DFT-PBEsol gives cubic AlB$_3$N$_4$ (space group P$\bar{4}$3m) (+2.25% shear strain between [110] and [001]) a bulk modulus of 315 GPa.
PW91 predicts that trigonal HfWTiC$_3$ (space group P3m1) has a N(E) within ~0.2 eV of E$_F$ of 0.263 states/eV per atom.
DFT-PBE predicts that trigonal ordered Ga$_{0.25}$Al$_{0.75}$As (space group P3m1) has a mean atomic volume of 23.8 Å³ per atom.
DFT-PBEsol predicts that trigonal ordered In$_{0.5}$Al$_{0.5}$P (space group P3m1) (+0.8% biaxial strain in the (0001) plane) has a hole conductivity effective mass (directional harmonic mean) of 0.295 m₀, a modulus of rigidity (Hill average) of 36.91 GPa, a VRH-averaged elastic modulus E of 94.53 GPa, a C$_{11}$ of 124.0 GPa and a C$_{12}$ of 49.78 GPa.
DFT (LDA) gives AlN (aluminum nitride) (-1% biaxial strain in the (0001) plane) a hole conductivity effective mass (directional harmonic mean) of 0.770 m₀.
PET-OMat-S (machine-learned potential) gives hexagonal zinc sulfide a lowest optical-branch frequency at the BZ center (negative for an imaginary mode) of 75.12 cm^-1, an average lattice thermal conductivity at 300 K of 32.49 W m-1 K-1, a lattice thermal conductivity κ$_⊥$ (normal to c) at 300 K of 32.47 W m-1 K-1, a lattice thermal conductivity in the c direction at 300 K of 32.54 W m-1 K-1 and a lattice thermal conductivity (κ$_{xx}$ + κ$_{yy}$ + κ$_{zz}$)/3 at 300 K with one isotope per element of 35.75 W m-1 K-1. Experiment gives ZnS (F-43m) a thermal conductivity of 27 W/(m K) (m-ZnS grade). Experiment gives ZnS (phase not stated) a thermal conductivity of 27 W/(m K) (grade ZnS(m)). Experiment gives ZnS (wurtzite, P63mc) a thermal conductivity of 27 W/(m K) (in the basal plane).
DFT-PBEsol gives rock-salt strontium oxide (space group Fm$\bar{3}$m) a bulk modulus of 94 GPa. Measurements on it find a bulk modulus of 88 GPa (ultrasonics).
DFT (LDA) predicts that BN (space group P-6m2) has a calculated min. direct gap of 4.317 eV. Experimentally, BN (hexagonal (layered), P63/mmc) has a smallest direct gap of 6.42 eV (film, 300 K, photocurrent excitation spectroscopy).